hexagonal MoSe2(0001) covered by rhombohedral La4Ti3O12(0001) by r2SCAN+rVV10 -> interfacial work of separation 0.494 J m⁻², minimum atom–atom distance between film and substrate 3.24 Å, interfacial dipole shift -0.200 eV
tetragonal Ga2AsP(100) [zincblende (110)] with a monoclinic MgV2O6(001) overlayer by r2SCAN+rVV10 with HSE06 band edges -> valence band step from Ga2AsP to MgV2O6 -2.69 eV, conduction band step from Ga2AsP to MgV2O6 -0.465 eV
Pm-3m KTaO3(100) on F-43m GaAs(100), fit 2 by r2SCAN+rVV10 with HSE06 band edges -> valence band step from GaAs to KTaO3 -3.67 eV, conduction band step from GaAs to KTaO3 -1.55 eV
Fm-3m Ag(110) on Pnma GdScO3(001) by r2SCAN+rVV10 -> minimum atom–atom distance between film and substrate 2.21 Å, interfacial dipole shift -0.0552 eV
a-HfO2 with an Y3Au overlayer by r²SCAN (remark: a learned potential made the glass) -> Φm,vac (separated metal slab) 2.99 eV
orthorhombic Cu2MgSiS4(010) with a rhombohedral Bi2Se3(0001) overlayer by r2SCAN+rVV10 with HSE06 band edges -> valence band step from Cu2MgSiS4 to Bi2Se3 0.185 eV, conduction band step from Cu2MgSiS4 to Bi2Se3 -2.70 eV
rhombohedral Ca2PI(0001) covered by cubic Li(111) by r2SCAN+rVV10 -> minimum atom–atom distance between film and substrate 2.72 Å, interfacial dipole shift -0.746 eV
orthorhombic Mg2SiO4(010) covered by trigonal CdAs2O6(10-10), coincidence cell 2 by r2SCAN+rVV10 -> interfacial work of separation 1.98 J m⁻², minimum atom–atom distance between film and substrate 1.91 Å, interfacial dipole shift 3.59 eV
W0.5Mo0.5S2/PtSeS vdW heterojunction by r2SCAN+rVV10 with HSE06 band edges (remark: this method failed a lab check: barrier for holes) -> valence band step from W0.5Mo0.5S2 to PtSeS -0.654 eV
tetragonal BaTiO3(100) covered by tetragonal SrGa4(112) by r2SCAN+rVV10 -> minimum atom–atom distance between film and substrate 1.97 Å, interfacial dipole shift -0.452 eV
CoNiSi4 (R-3m, No. 166) by r²SCAN -> E_f -0.4 eV per atom
monoclinic Mg3P2O8(011) covered by monoclinic In2Ge2O7(110) by r2SCAN+rVV10 -> interfacial work of separation 0.757 J m⁻², minimum atom–atom distance between film and substrate 1.98 Å, interfacial dipole shift -0.151 eV
tetragonal Ga2AsP(112) [zincblende (110)] with a SiC(110) [F-43m] overlayer by r2SCAN+rVV10 with HSE06 band edges -> valence band step from Ga2AsP to SiC -1.41 eV, conduction band step from Ga2AsP to SiC -0.942 eV
cubic KF(100) with an orthorhombic BaI2(100) overlayer by r2SCAN+rVV10 with HSE06 band edges -> valence band step from KF to BaI2 1.06 eV, conduction band step from KF to BaI2 -3.44 eV
Si0.375Ge0.53125Sn0.09375/Si0.625Ge0.28125Sn0.09375 on Si(001) by HSE06 + SOC -> conduction band step from Si0.375Ge0.53125Sn0.09375 to Si0.625Ge0.28125Sn0.09375 -0.0958 eV, valence band step from Si0.625Ge0.28125Sn0.09375 to Si0.375Ge0.53125Sn0.09375 0.309 eV, calculated bandgap of Si0.375Ge0.53125Sn0.09375 0.375 eV, calculated bandgap of Si0.625Ge0.28125Sn0.09375 0.588 eV
cubic SrTiO3(110) with a rhombohedral BaTiO3(11-20) overlayer by r2SCAN+rVV10 with HSE06 band edges -> valence band step from SrTiO3 to BaTiO3 -0.180 eV, conduction band step from SrTiO3 to BaTiO3 0.151 eV [measured: the interface of SrTiO3 with BaTiO3: valence band offset 0 eV (in size)]
cubic Ba2MgWO6(110) covered by cubic Nb(110) by r2SCAN+rVV10 (remark: this method failed a lab check: work of separation) -> interfacial work of separation 1.90 J m⁻²
hexagonal NbAu2(10-11) covered by cubic Li(110) by r2SCAN+rVV10 -> interfacial work of separation 2.54 J m⁻², minimum atom–atom distance between film and substrate 2.52 Å, contact potential difference V_CPD -1.54 eV
monoclinic La2SiO5(010) covered by tetragonal IrO2(110) by r2SCAN+rVV10 -> minimum atom–atom distance between film and substrate 1.94 Å, interfacial dipole shift 1.55 eV
HfSiO4 (I41/amd) by r²SCAN -> E_f -3.5 eV per atom [measured: formation enthalpy -2050 kJ/mol (powder, 298 K, drop solution calorimetry)]
monoclinic HfSe3(001) with a cubic GaAs(100) overlayer by r2SCAN+rVV10 with HSE06 band edges -> valence band step from HfSe3 to GaAs 0.387 eV, conduction band step from HfSe3 to GaAs 0.866 eV
Fm-3m RbI(100) on F-43m GaAs(100), fit 2 by r2SCAN+rVV10 -> interfacial work of separation 0.261 J m⁻², minimum atom–atom distance between film and substrate 2.87 Å, interfacial dipole shift -0.921 eV
CdTe/InSb heterostructure, coherently strained to (110)-oriented In0.75Al0.25Sb by HSE06 + SOC (remark: this method failed a lab check: barrier for electrons) -> conduction band step from CdTe to InSb -0.397 eV
P6/mmm TaB2(10-11) on Fm-3m NiO(100) by r2SCAN+rVV10 -> minimum atom–atom distance between film and substrate 2.12 Å, interfacial dipole shift 0.335 eV